Simulation summary

BaSrIn2N2 [Imma] by PET-OMAD-S (machine-learned potential) -> mean atomic volume 21.9 Å³/atom
At3Ga2 [I4_1/amd, #141], +0.75% biaxial strain in the (110) plane by hybrid DFT (HSE06) -> mean atomic volume 38.0 Å³/atom
V4Co4SiGe3 [P-43m], at 4 GPa by SevenNet-0 (machine-learned potential) -> mean atomic volume 13.6 Å³/atom
B4InP2Sb3 [R3m, #160], at 4 GPa by hybrid DFT (HSE06) -> mean atomic volume 17.3 Å³/atom
copper nitride [Pm-3m, #221], +2.4% biaxial strain in the (110) plane by MS2 -> mean atomic volume 13.8 Å³/atom [experiment: unstrained Cu3N (Pm-3m): volume 13.87 Å³/atom (diffraction)]
HfTi2S6 [P-31m], -0.5% biaxial strain in the (0001) plane by rVV10 -> mean atomic volume 20.5 Å³/atom
Cd2HgS3 [P3m1, #156] by DFT (r2SCAN) -> mean atomic volume 25.6 Å³/atom
Si3Sn [Imm2, #44] by DFT (PBEsol) -> mean atomic volume 23.2 Å³/atom
C5Zr6 [C2/m, #12] by DFT (r2SCAN) -> mean atomic volume 14.3 Å³/atom
Nb2S [P4/nmm, #129] by rVV10 -> mean atomic volume 17.9 Å³/atom
Ru3RhSn8 [P422] by SevenNet-0 (machine-learned potential) -> mean atomic volume 20.3 Å³/atom
AuBaZn3 [I4mm, #107] by DFT (r2SCAN) -> mean atomic volume 22.2 Å³/atom
BaSr4N2S2 [C2/m] by PBEsol+D3 -> mean atomic volume 24.9 Å³/atom
CaZnCN [P4/nmm] by SCAN -> mean atomic volume 12.3 Å³/atom
CuInLaSr [F-43m, #216] by r2SCAN-L -> mean atomic volume 29.2 Å³/atom
MgPt3 [Cmmm, #65] by PET-OMat-S (machine-learned potential) -> mean atomic volume 15.6 Å³/atom [experiment: MgPt3 (P4/mmm): volume 14.00 Å³/atom (diffraction)]